| Compound | Symmetry | Case | Theory | Remark | Result | measured |
|---|---|---|---|---|---|---|
| Ba2ZrS4 | I4/mmm | - | LDA | - | formation energy -2.02 eV/atom | - |
| stannite Cu2GeSe4Zn | - | - | rVV10 | - | volume per atom 23.1 Å³ per atom | volume 21.73 Å³/atom (diffraction) |
| triclinic Cs2In2O16Te6 | P-1 | - | PBE | - | formation energy -1.25 eV/atom | - |
| orthorhombic GaS9SbTb4 | Aea2 | using the r²SCAN-relaxed structure | r2SCAN0 | 4f levels left out | calculated minimum vertical gap between the valence and conduction bands 4.08 eV | band gap 2.44 eV (orthorhombic) |
| rocksalt CaSe | - | - | r2SCANh | - | calculated minimum vertical gap between the valence and conduction bands 4.09 eV | smallest direct gap 4.9 eV |
| CuHg(SeO3)2 | P21/c | - | PBEsol | - | local spin moment on Cu 0.59 Bohr magnetons | - |
| monoclinic BiCdClO2 | P21/m | - | PBEsol | - | calculated minimum vertical gap between the valence and conduction bands 3.13 eV | - |
| LiEuPSe4 | Ama2 | - | r2SCAN0 | - | volume per atom 26.3 Å³ per atom | - |
| monoclinic Br2LaS2Sb | P21/c | - | LDA | - | volume per atom 26.1 Å³ per atom | volume 28.48 Å³/atom (diffraction) |
| rhombohedral Al3H6KO14S2 | R-3m | - | r2SCAN | - | volume per atom 9.4 Å³ per atom | volume 9.32 Å³/atom (diffraction) |
| B3 AlP | - | - | BLYP | - | compression modulus 75 GPa | bulk modulus 95 GPa |
| CaF2-type CoSi2 | - | - | PBE | - | volume per atom 12.8 Å³ per atom | volume 12.87 Å³/atom (diffraction) |
| Ag8SnSe6 | Pmn21 | - | B3LYP | it relaxed far from the starting structure | a 8.087 Å; b lattice parameter 8.166 Å; lattice constant c 11.895 Å | a = 11.07 Å (β', 298 K, on the paper's own axes) |
| orthorhombic C2Cr3 | - | - | r2SCAN-L | - | a 5.477 Å; b lattice parameter 2.794 Å; lattice constant c 11.425 Å | a = 5.533, b = 2.829, c = 11.472 Å (diffraction, on the paper's own axes) |
| CeAl2 | Fd-3m | - | BLYP | - | shear modulus of a randomly oriented polycrystal 36.9 GPa; isotropic modulus of elasticity E 91.1 GPa; Poisson's ratio (polycrystalline average) 0.234; C11 111 GPa; C12 30.1 GPa; C13 30.1 GPa | Poisson's ratio 0.168 |
| chalcopyrite-type P2SnZn | - | - | r2SCAN | - | C66 56.6 GPa | - |
| cubic I4Si | Pa-3 | - | vdW-DF3-opt2 | - | volume per atom 40.3 Å³ per atom | volume 42.98 Å³/atom (diffraction) |
| Ca2N | R-3m | - | revTPSS | - | a 3.599 Å; lattice constant c 19.195 Å | a = 3.627, c = 18.972 Å (298 K, diffraction) |
| NaClO3 | P213 | - | HSEsol | - | C33 54.0 GPa; C44 13.0 GPa; C66 13.0 GPa | C44 11.6 GPa (cubic, single crystal, 298 K) |
| orthorhombic Mn2O3 | Pbca | - | SCAN | - | volume per atom 10.3 Å³ per atom | volume 10.44 Å³/atom (diffraction) |
| tetragonal Cs2PdSe8 | I41/acd | - | revPBE+D3 | - | a 14.883 Å; lattice constant c 12.807 Å | - |
| monoclinic B11Li6O22Rb5 | C2 | - | HSE06 | - | volume per atom 12.5 Å³ per atom | volume 12.34 Å³/atom (153 K, diffraction) |
| PbCrO4 | P21/c | - | r2SCAN | - | compression modulus 49 GPa | bulk modulus 57 GPa (powder, 295 K, X-ray diffraction in a diamond cell) |
| cubic GaMo4S8 | F-43m | - | vdW-DF3-opt2 | - | a 9.735 Å | a = 9.73 Å (single crystal, X-ray diffraction) |